Calculations on Sr2Lu2Cu2Se3S3 [Cm] with r2SCAN yield a formation energy per atom of -1.85 eV atom⁻¹.

With BEEF-vdW, we obtain for Au2In2PdSb [R3m] a D(E) averaged from about 0.2 eV below to about 0.2 eV above E_F of 0.426 states/eV per atom.

Calculations on TaHf2W3 [P4/mmm] with PBEsol yield a D(E) averaged from about 0.2 eV below to about 0.2 eV above E_F of 1.263 states/eV per atom, an arithmetic mean of the Voigt and Reuss shear moduli of 65.78 GPa, an E_Hill of 178.3 GPa, a single-crystal elastic constant C11 of 284.6 GPa, a single-crystal elastic constant C12 of 172.4 GPa and a single-crystal elastic constant C13 of 164.6 GPa.

Calculations on Sn3SSe5 [P3m1] with rev-vdW-DF2 yield a formation energy per atom of -0.32 eV atom⁻¹.

With HSE06, we obtain for GaAlO3 [P21/m] (on the lattice of ScAlO3) (remark: without LO-TO splitting) a maximum zone-center phonon frequency (no LO-TO splitting) of 751 1/cm.

Calculations on W2IrCu [Cmmm] with BEEF-vdW (remark: doubtful) yield a mean carrier speed at the Fermi energy of 4.453 10⁵ m/s.

Calculations on ZnGeO3 [P-1] with HSE06 yield a calculated energy gap of 4.11 eV.

Calculations on Li2MgSnSe4 [I-4] with PBEsol yield a cell volume per atom of 25.4 Å³/atom.

Calculations on CaZn3 [Pm-3m] with HSEsol yield a cell volume per atom of 19.7 Å³/atom.

With HSE06, we obtain for Ta2Ti2Ir3Rh [Fmmm] a D(E) averaged from about 0.2 eV below to about 0.2 eV above E_F of 0.665 states/eV per atom.

With LDA, we obtain for germanium tetrafluoride [I-43m] (at 2 GPa) a calculated energy gap of 4.38 eV.

Calculations on Hg2Zn3Se4Te [R3m] (+1% biaxial strain in the (0001) plane) with Hartree-Fock yield an E_strained − E_unstrained of 1.852 meV atom⁻¹ and an average in-plane stress (σ_xx + σ_yy)/2 (tensile > 0) of 0.997 GPa.

With r2SCAN, we obtain for CsK2Rb2F5 [C2/m] (-2% uniaxial strain along [001]) a cell volume per atom of 21.7 Å³/atom.

With HISS, we obtain for Au2CuVTe4 [P-42m] a bulk modulus of 29 GPa.

In experiments on unstrained LaCuO2 (3-layer polytype, R-3m), the highest zone-centre phonon is 652 cm⁻¹ (powder, Raman). With rev-vdW-DF2, we obtain for delafossite LaCuO2 [R-3m] (+2.4% biaxial strain in the (0001) plane, other dimensions held) (remark: without LO-TO splitting) a maximum zone-center phonon frequency (no LO-TO splitting) of 601 1/cm.

With r2SCAN, we obtain for Sr3CaPb2Sn2O12 [P1] an average electron effective mass of 0.49 m_0.

With optB88-vdW, we obtain for Au3Zn2 [C2/m] a calculated energy gap of 0.00 eV.

Calculations on nickel metaphosphate [C2/m] with LC-ωPBE yield a largest on-site spin moment of 1.745 μB.

With HSE06, we obtain for Be2CdZn2S5 [R3m] a lattice constant a of 3.725 Å, a c-axis length of 46.50 Å, a D_calc of 3.759 g cm⁻³, a mean distance to the closest neighbouring atom of 2.219 Å, a minimum first-shell coordination distance d_min of Be of 2.069 Å and a longest Be–neighbour distance in the first coordination sphere of 2.241 Å.

With SOGGA, we obtain for VNbC [R3m] a cell volume per atom of 12.3 Å³/atom.

With PBEsol, we obtain for Ti2Pt2Ni2InAl [P-4m2] (+1% uniaxial strain along [001], other dimensions held) (remark: without LO-TO splitting) a maximum zone-center phonon frequency (no LO-TO splitting) of 325 1/cm.

With HSE06, we obtain for BiSb3O8 [C2] a calculated energy gap of 3.81 eV.

Calculations on Ti2FeIr2CuGa2 [P-4m2] with PBEsol+DMFT yield a calculated energy gap of 0.00 eV.

Calculations on Sr3TaVO8 [R3m] (on the lattice of Sr3VAsO8) with PBEsol (remark: without LO-TO splitting) yield a maximum zone-center phonon frequency (no LO-TO splitting) of 949 1/cm.

With PBEsol, we obtain for TiNi2Al3 [P-3m1] a cell volume per atom of 13.3 Å³/atom.

Measurements on Sr3Ti2O7 (I4/mmm) find a volume of 12.92 Å³/atom (diffraction). With r2SCAN, we obtain for Ruddlesden–Popper Sr3Ti2O7 a cell volume per atom of 12.9 Å³/atom.

Calculations on K3H3BrCl2I3 [P1] with MACE-MPA-0 (machine-learned potential) yield a highest Γ-point phonon frequency of the simulation cell of 2073 1/cm and a ΔH_mix relative to KHClI (Pm) and KHBrI (Pm) of 0.392 meV atom⁻¹.

With PBEsol, we obtain for LiRuO3 [P21/m] an arithmetic mean of the Voigt and Reuss shear moduli of 26.31 GPa, an E_Hill of 69.09 GPa, a ν (Hill average) of 0.313, an aggregate compressional wave velocity V_P of 4.642 km/s, a transverse elastic wave velocity in the polycrystal of 2.422 km/s and a θ_D^el of 356.9 K.

Calculations on Rb2CsNbO4 [I-42m] with PBEsol yield a cell volume per atom of 24.5 Å³/atom.

With PBEsol, we obtain for Cu4TiTe4 [I-42m] (+1.5% uniaxial strain along [110]) a cell volume per atom of 23.1 Å³/atom.

Calculations on La6Zn4AlGa [I4/mmm] with rev-vdW-DF2 yield a D(E) averaged from about 0.4 eV below to about 0.4 eV above E_F of 0.937 states/eV per atom.

Calculations on TiMoN [P4/nmm] with HSE06 yield a bulk modulus of 276 GPa.